Calculated properties

At the r²SCAN level, Cu3PSe4 in Pmn21 (+1% uniaxial strain along [100]) shows a unit cell dimension a of 7.751 angstrom, a cell length b of 6.639 angstrom, a c lattice constant of 6.368 angstrom, a ρ of 5.447 g/cm3, a mean nearest-neighbor separation of 2.316 angstrom and a shortest P nearest-neighbour distance of 2.260 angstrom. Experimentally, Cu3PSe4 (Pmn21) has a = 7.685, b = 6.656, c = 6.377 Å (on the paper's own axes).

According to rev-vdW-DF2, V4ZrS10 in P-3m1 (-1% biaxial strain in the (0001) plane) has a computed energy band gap of 0.0 eV.

According to rev-vdW-DF2, ordered TaSe₀.₇₅S₁.₂₅ in Cm, #8 (Cm configuration, 50% heteroatomic pairs) (remark: doubtful: it includes the strain energy of another functional's geometry) has a configurational energy relative to the ordered Cm structure containing 58% unlike pairs of 1.465 meV per atom.

According to SevenNet-0 (machine-learned potential), ordered Sr₀.₅Ca₀.₅Zn₂Al₂N₄ in P1, #1 has a wavenumber of the lowest-lying optical phonon at the Brillouin zone centre (negative if imaginary) of 85.69 cm^-1.

At the PBEsol level, SrCu₂O₂ in I4₁/amd, #141 (+2% (001) biaxial strain) shows a computed minimum direct band gap of 1.765 eV. As measured, SrCu2O2 (I41/amd) has a band gap of 3.2 eV (p-type).

At the HSE06 level, Pt₂ZnGe₂ in P3̄m1, #164 (at 4 gigapascals) shows a volume of 16 Å^3/atom.

At the vdW-DF-cx level, CaTaNbRu₃ in I4/mmm, #139 (remark: doubtful: it includes the strain energy of another functional's geometry) shows a formation energy per atom of -0.2 eV atom⁻¹.

According to PET-OMAD-S (machine-learned potential), La5ScAs6 in C2/m has a Hill-averaged shear modulus G_H of 20.60 GPa, a Hill-averaged Young's modulus of 55.64 GPa, a Hill-averaged Poisson ratio of 0.351, a polycrystalline longitudinal sound velocity of 3.867 km/s, a polycrystalline shear wave velocity of 1.854 km/s and a Debye temperature Θ_D from the average sound velocity of 205.7 K.

At the PET-OMat-S (machine-learned potential) level, Li₂Lu₂Pd₂PbSi in R3m, #160 shows a wavenumber of the lowest-lying optical phonon at the Brillouin zone centre (negative if imaginary) of 56.16 cm^-1.

At the r²SCAN level, Fe₃Ir₄Si in I4/mmm, #139 shows a magnetic moment of 0.0 Bohr magnetons per atom.

At the r²SCAN level, Co₂IrAl₄ in R3̄m, #166 shows a ρ of 7.417 g/cm3, a mean nearest-neighbor separation of 2.424 angstrom, a unit cell dimension a of 4.082 angstrom, a c lattice constant of 19.46 angstrom and an average Ir-site bond length (14 nearest neighbors) of 2.667 angstrom.

At the WC level, Heusler MnCo₂Si (+1.6% (001) biaxial strain) shows a mean density of states in a window of roughly ±0.2 eV centred on E_F of 0.313 states/eV per atom, a mean Fermi speed of 4.985 10⁵ m/s, a DOS spin polarization near E_F of 98.26 % and a largest local magnetic moment (spin contribution) of 2.874 μ_B. When unstrained MnCo2Si (L21, Fm-3m) is measured, the ordered moment is 3.6 μB (for Mn).

At the r²SCAN level, Ag₃ClI₂ in Imm2, #44 shows a volume of 32 Å^3/atom.

At the HSE06+D3 level, xenon in P6₃/mmc, #194 shows a unit cell dimension a of 4.671 angstrom, a c lattice constant of 7.622 angstrom, a ρ of 3.028 g/cm3 and a mean nearest-neighbor separation of 4.668 angstrom. As measured, Xe (P63/mmc) has a = 4.34 Å (film, 26 K). As measured, Xe (solid, Fm-3m) has a density of 3.779 g/cm³ (0 K).

According to r²SCAN, K₂GeBr₆ in I4/m, #87 has a bulk elastic modulus of 14 GPa.

At the r²SCAN+SOC level, Ta₂Ti₂WRu₃ in P4mm, #99 shows a volume of 15 Å^3/atom.

At the r²SCAN level, CuZn₅ in Cmmm, #65 (at the lattice parameters of AgZn₅) shows a reflectance at 589 nm of 88.24 %, a refractive index at a wavelength of 589 nm of 0.963, a k at 589 nm of 5.376, a refractive index at a wavelength of 193 nm of 0.384 and a k at 193 nm of 1.846.

According to r²SCAN+rVV10, a sheet of Nb2S3Te (+0.8% uniaxial strain along a shortest lattice vector) (remark: doubtful) has a work function Φ of 6.0 eV.

At the r²SCAN level, Hf₂PdNiSi₄ in Pm, #6 shows a formation energy per atom of -0.4 eV atom⁻¹.

At the PET-MAD-S 1.6 (machine-learned potential) level, Al₅SeP₄ in R3̄m, #166 shows a bulk elastic modulus of 100 GPa.

At the PBEsol level, TaRuPd₄ in F4̄3m, #216 shows a magnetic moment of 0.1 Bohr magnetons per atom.

At the DD-r²SCANH level, ordered GaAs₀.₅P₀.₅ in Pmc2₁, #26 shows a computed energy band gap of 1.8 eV. As measured, GaAs0.5P0.5 (alloy, F-43m) has a band gap of 2.0 eV (300 K).

At the evGW@r²SCAN level, MgSiAsP in P1, #1 (P1 configuration, 58% heteroatomic pairs) shows a computed energy band gap of 1.9 eV.

According to PBEsol, Ge₂Si₅C in P3m1, #156 has a computed energy band gap of 0.0 eV.

At the SevenNet-0+D3(BJ) (machine-learned potential) level, GeP2O6F2 in P-3 shows a bulk elastic modulus of 20 GPa.

At the v2-sregTM level, Mo₄IrCoSi₂ in P4̄m2, #115 shows a mean density of states in a window of roughly ±0.2 eV centred on E_F of 0.593 states/eV per atom, a DOS spin polarization near E_F of 57.90 % and a largest local magnetic moment (spin contribution) of 1.166 μ_B.

At the r²SCAN+D3(BJ)-ATM level, ordered MgHfSb₀.₅As₀.₅ in Cmcm, #63 (-0.5% (001) biaxial strain) shows a volume of 21 Å^3/atom.

At the r²SCAN-L level, delta-AuSn in P6₃/mmc, #194 shows a mean density of states in a window of roughly ±0.2 eV centred on E_F of 0.339 states/eV per atom and a mean Fermi speed of 11.31 10⁵ m/s.

According to PET-OMat-S (machine-learned potential), YSc₃Sb₃Te in Immm, #71 (Immm configuration, 42% heteroatomic pairs) has a configurational energy (Amm2 ordering taken as zero) of 0.011 meV per atom.

At the LDA level, Hf₂FeCd in P4/mmm, #123 (at the lattice parameters of Hf₂FeIn) shows a mean density of states in a window of roughly ±0.2 eV centred on E_F of 0.982 states/eV per atom and a mean Fermi speed of 2.912 10⁵ m/s.

According to r²SCAN, hexagonal nickel monosulfide (-0.75% (0001) biaxial strain) has a mean density of states in a window of roughly ±0.2 eV centred on E_F of 0.638 states/eV per atom, an E_strain of 1.159 meV per atom and a mean in-plane stress σ_∥ (positive = tensile) of -1.785 GPa.

At the HISS level, KLiMnCl₆ in P312, #149 shows a volume of 27 Å^3/atom.